Q: What does r2SCAN0 give for monoclinic InAl₇As₇Sb (Cm)?
A: The calculated maximum bandgap in the neighbourhood of the Fermi energy is 2.769 eV and the calculated highest occupied to lowest unoccupied eigenvalue gap is 2.769 eV.

Task: estimate the PBEsol result for a germanium atom occupying an aluminum lattice site (Ge_Al) (site 2 of 2) in rhombohedral ScAl₂GaO₆ (R3) (on 1 of 8 sublattice sites).
Answer: substitution energy E_sub 5.45 eV

Q: What does MS0 give for cubic Eu₂Sn₂O₇ (Fd-3m)?
A: The near-Fermi-level density of states (DOS, window half-width ≈ 0.4 eV) is 0.290 states/eV per atom, the DOS spin polarization near EF is 99.42 % and the largest local magnetic moment (spin contribution) is 5.976 μ_B.

In the lab, HoCr6Ge6 (P6/mmm) shows a = 5.149, c = 8.262 Å (neutron diffraction).
Q: What does PBEsol give for hexagonal HoCr₆Ge₆ (P6/mmm)?
A: The a is 5.031 Å and the length of lattice vector c is 8.221 Å.

Task: estimate the mBJ result for AlGa3N3P (Pm).
Answer: calculated band gap Eg 0.84 eV

Task: estimate the LDA result for a neutral sulfur monovacancy (V_S) in monoclinic Cs₂Al₂P₂S (C2/m) (calculated in a cell of 35 atoms).
Answer: calculated maximum bandgap in the neighbourhood of the Fermi energy 0.958 eV and calculated highest occupied to lowest unoccupied eigenvalue gap 0.958 eV

Q: What does r2SCAN+rVV10 give for Si substituting for Ti in 1T-TiSe2 (P-3m1) (1 in 9)?
A: The substitution energy E_sub is 3.22 eV.

Task: estimate the vdW-DF-C09 result for a titanium atom occupying a hafnium lattice site (Ti_Hf) (16-fold site) in monoclinic HfCr₃ (C2/m) (on 1 of 9 sublattice sites) (remark: doubtful: it includes the strain energy of another functional's geometry).
Answer: substitution energy E_sub 0.03 eV

Task: estimate the PBEsol+DMFT result for orthorhombic Ag₂NiAu (Cmmm).
Answer: calculated band gap Eg 0.00 eV

Task: estimate the PET-MAD-S 1.6 (machine-learned potential) result for tetragonal ScPdAuAg (I-4m2) (remark: doubtful: it relaxed to a cell whose proportions differ from the given one's by over 8%; without LO-TO splitting).
Answer: top zone-centre optical mode 209 1/cm

Task: estimate the r2SCAN result for cubic SrCaGe (F-43m).
Answer: a 7.422 Å

Q: What does PBEsol give for the (100) surface of Ca2CuFeO3S (P4/nmm) (3.7 Å film)?
A: The near-Fermi-level density of states (DOS, window half-width ≈ 0.2 eV) is 0.270 states/eV per atom, the DOS spin polarization near EF is -81.19 % and the largest local magnetic moment (spin contribution) is 3.489 μ_B.

Task: estimate the r2SCAN-L result for hexagonal Sr₃PtAl₃Sn₂ (P-62m).
Answer: ΔEf -0.59 eV per atom

Task: estimate the PBEsol result for K4Li3AgSe4 (I-42m).
Answer: average electron effective mass 0.23 m_e

Q: What does r2SCAN give for a nitrogen atom occupying an oxygen lattice site (N_O) (site 8 of 8) in monoclinic Al₂TaNbO₈ (Cm) (dopant: N, 6.25%)?
A: The total magnetization of the cell is 1 μ_B and the largest local magnetic moment (spin contribution) is 0.586 μ_B.

Q: What does HSE06 give for tetragonal Ni₂AgCuIn₈ (P422)?
A: The near-Fermi-level density of states (DOS, window half-width ≈ 0.4 eV) is 0.370 states/eV per atom.

Task: estimate the r2SCAN result for a neutral C vacancy (5-fold site) in Hf6C5 (R-3m) (33-atom cell).
Answer: avg. 1NN radial relaxation around the defect (+ outward, − inward) -0.103 Å and maximum host-atom displacement 0.291 Å

Q: What does HSE06 give for tetragonal Sc₅Co₄Cu (110) (P4/mmm) (thickness t = 4.3 Å)?
A: The near-Fermi-level density of states (DOS, window half-width ≈ 0.2 eV) is 0.692 states/eV per atom.

Q: What does r2SCAN+D3(BJ) give for HfZr3S8 (R-3m)?
A: The hole effective mass (harmonic mean over directions) is 0.786 m_e and the ΔE_mix vs. R-3m HfS₂ and R-3m ZrS₂ is 0.727 meV/atom.

Task: estimate the PBEsol result for a lead atom occupying an aluminum lattice site (Pb_Al) in monoclinic K₃AlO₃ (C2/m) (on 1 of 4 sublattice sites).
Answer: substitution energy E_sub 5.99 eV

Q: What does PET-OMAD-S (machine-learned potential) give for Li3Au8 (C2/m)?
A: The ΔEf is -0.34 eV per atom.

Task: estimate the PBEsol result for cubic Fe₁₂Co₃Ni (Pm-3m).
Answer: ρ_calc 8.540 g cm⁻³, mean nearest-neighbour distance 2.421 Å, a 5.605 Å, average bond length from Co to its 8 closest atoms 2.423 Å and average bond length from Ni to its 8 closest atoms 2.439 Å

Task: estimate the r2SCAN result for an indium atom occupying a silicon lattice site (In_Si) (next to 4 Ge) in triclinic Sn₃Ge₈Si₃ (P1) (on 1 of 6 sublattice sites).
Answer: substitution energy E_sub 0.09 eV

Q: What does PBEsol give for orthorhombic VCr₅ (010) (Cmmm) (thickness t = 18.0 Å)?
A: The work function Φ is 4.88 eV.

Q: What does r2SCAN give for orthorhombic Be₂Hf (Cmmm)?
A: The volume per atom is 13.1 Å³/atom.

Task: estimate the r2SCAN result for neutral nickel on the platinum site (Ni_Pt) in tetragonal W₆PtNi (P4/mmm) (vs. pure elements, 32 atoms/cell).
Answer: formation enthalpy 0.92 eV

Task: estimate the WC result for tetragonal CdAs₂ (001) (P4₁2₁2) (thickness t = 10.3 Å).
Answer: VBM depth below vacuum 4.49 eV

Q: What does r2SCAN+D4 give for a carbon atom occupying a nitrogen lattice site (C_N) in orthorhombic GaAlNP (Pmc2₁) (on 1 of 8 sublattice sites)?
A: The substitution energy E_sub is 2.78 eV.

Q: What does PBEsol give for tetragonal USbTe (100) (P4/nmm) (thickness t = 10.6 Å)?
A: The near-Fermi-level density of states (DOS, window half-width ≈ 0.2 eV) is 2.466 states/eV per atom, the DOS spin polarization near EF is 94.24 % and the largest local magnetic moment (spin contribution) is 2.417 μ_B.

Task: estimate the PET-OMat-S (machine-learned potential) result for orthorhombic TiRh₃Au₅ (Imm2).
Answer: polycrystalline transverse sound velocity 1.791 km/s and Debye temperature ΘD from the average sound velocity 236.8 K

Q: What does PBEsol+DMFT give for a tungsten atom occupying a hafnium lattice site (W_Hf) (site 3 of 3) in tetragonal Hf₆VCN₆ (I4/mmm) (dopant: W, 16.7%)?
A: The maximum long-time d-shell magnetic moment in the paramagnetic phase is 0.497 μ_B and the largest instantaneous d-shell moment m_inst is 1.863 μ_B.

Q: What does vdW-DF2 give for tetragonal TiW₈ (110) (I4/mmm) (thickness t = 20.1 Å)?
A: The work function Φ is 5.00 eV.